Computed values

Task: estimate the rev-vdW-DF2 result for PbBr2 (space group P-3m1, trigonal).
Answer: volume 35.5 Å3/atom
Experiment gives PbBr2 (Pnma) a volume of 30.32 Å³/atom (diffraction).

Q: What does DFT-PBE give for neutral interstitial boron (B_i) in hollandite KIr4O8 (space group I4/m, tetragonal) (26-atom supercell, referenced to the pure elements)?
A: The defect formation enthalpy ΔHf is -0.01 eV.

Q: What does DFT (LDA) give for ordered Ga3Al6P1.5As6.5Si (space group P31m, trigonal) (dopant pair: middle)?
A: The unit-cell edge length a is 6.815 Å, the lattice parameter c is 19.65 Å and the shortest Si–Si distance is 6.433 Å.

Task: estimate the DFT-PBE result for WSiC2 (space group P63mc).
Answer: DOS near EF (about ±0.2 eV) 0.475 states/eV per atom, G_Hill 98.39 GPa, Young's modulus E in the Hill approximation 256.9 GPa, single-crystal elastic constant C11 389.1 GPa, single-crystal elastic constant C12 132.0 GPa and single-crystal elastic constant C13 121.5 GPa